formula & space group & system & experiment & method & volume [Å^3/atom] \\
\hline
In5N2Sb3 & Imm2 & -1.6% uniaxial deformation along [010] & - & r2SCAN & 23.6 \\
dicalcium germanate & I4/mmm & under an applied pressure of 16 GPa & Ca2GeO4 (Pnma) at ambient pressure: volume 14.46 Å³/atom (295 K, diffraction) & SevenNet-l3i5+D3(BJ) (machine-learned potential) & 10.8 \\
Ir5CoAl4 & P4/mmm & +0.5% biaxial strain in the (001) plane & - & MACE-MPA-0 (machine-learned potential) & 13.6 \\
SrAg2SiO3Se & P1 & - & - & MACE-MPA-0+D3(BJ) (machine-learned potential) & 17.2 \\
TaW2Ti4V2 & C2/m & - & - & r2SCAN & 16.0 \\
Ca2Cu3AlGe4 & P-4m2 & - & - & PET-OMat-S (machine-learned potential) & 18.1 \\
Ti3Ag3Au & Cmmm & -2.4% biaxial strain in the (010) plane & - & PBEsol & 16.1 \\
yttrium aluminum nitride YAl2N3 & Amm2 & - & - & PET-OMAD-S (machine-learned potential) & 12.4 \\
zinc-blende MgSe & F-43m & - & - & LDA & 25.3 \\
Li2GeSe3 & Cc & - & - & r2SCAN & 23.7 \\
Ti-Al compound TiAl2 & I41/amd & -0.8% equibiaxial strain in (100) & unstrained TiAl2 (Cmmm): volume 16.09 Å³/atom (diffraction) & r2SCAN & 15.5 \\
Fe-langasite Sr3Fe3Si2NbO14 & - & ferromagnetic alignment & - & PBEsol & 13.2 \\